Computed values

| crystal | space group | case | theory | volume [Å³ per atom] | experiment |
|---|---|---|---|---|---|
| Ga3Hf2Sc3 | P6_3/mcm, #193 | ISPIN = 1 | DFT-r2SCAN | 20 | - |
| Al8Mn4Y | I4/mmm, #139 | - | DFT-PBE | 15 | - |
| iodine pentoxide | Fdd2, #43 | - | r2SCAN+D4 | 16 | - |
| OsWB | Pnma, #62 | - | DFT-PBE | 12 | - |
| chromium(II) sulfide | I4/mmm, #139 | - | r2SCAN+rVV10 | 19 | CrS (P63/mmc): volume = 14.81 Å³/atom (diffraction) |
| Hg9O8F2 | P-1 | no spin | r2SCAN+D4 | 17 | - |
| AlCoSi | I4/mmm, #139 | - | DFT-r2SCAN | 13 | - |
| Be2CaF6 | P2, #3 | - | DFT-r2SCAN | 11 | - |
| Rh3Ca2As | R-3m, #166 | - | r2SCAN+rVV10 | 17 | - |
| Ir3Lu5B | P6_3/mcm, #193 | - | DFT-r2SCAN | 19 | - |
| NiLiSbO4 | Imma, #74 | - | r2SCAN+U | 11 | - |
| AsHBr2 | P2_1/c, #14 | - | r2SCAN+D4 | 25 | - |
| Bi2OsSb2Br2 | I4/m, #87 | - | DFT-PBE | 35 | - |
| Mn3Na2Cl8 | R-3m, #166 | - | r2SCAN+U+rVV10 | 24 | volume = 24.19 Å³/atom (diffraction) |
| K2Cu2TiS4 | P42/mcm | - | HSEsol | 21 | - |
| ZnCe2As4 | P-4m2, #115 | - | DFT-PBE | 23 | - |
| La2PtGe6 | Cm | - | DFT-r2SCAN | 22 | - |
| Gd4Te7 | P-4m2 | - | r2SCAN+rVV10 | 31 | - |
| AuNaSb | P6_3/mmc, #194 | - | DFT-r2SCAN | 26 | - |
| magnesium indium telluride | I-4, #82 | - | HSEsol | 35 | - |
| CaAl2ThO6 | R32 | - | DFT-r2SCAN | 10 | - |
| Pd5Li2F12 | C2/m, #12 | - | DFT-r2SCAN | 13 | - |
| monoclinic gallium telluride | C2/m, #12 | - | DFT-PBE | 35 | volume = 29.94 Å³/atom (diffraction) |
| Tc2MnNiO6 | R-3, #148 | - | r2SCAN+rVV10 | 11 | - |